Calculations on the (0001) surface of β-Si3N4 [P63/m] (7.3 Å film) with DFT-HSE06 yield a theoretical band gap of 3.28 eV. Experimentally, bulk Si3N4 (cubic spinel, Fd-3m) has a band gap of 4.8 eV (powder, soft X-ray absorption and emission spectroscopy).

With HSE06@PBE, we obtain for a free-standing 2D crystal of β-GaS [P6₃/mmc] (1L) a theoretical band gap of 3.33 eV. Measurements on GaS (2H hexagonal, P63/mmc) find a band gap of 2.7 eV (few layers, 5 layers, spectroscopic imaging ellipsometry).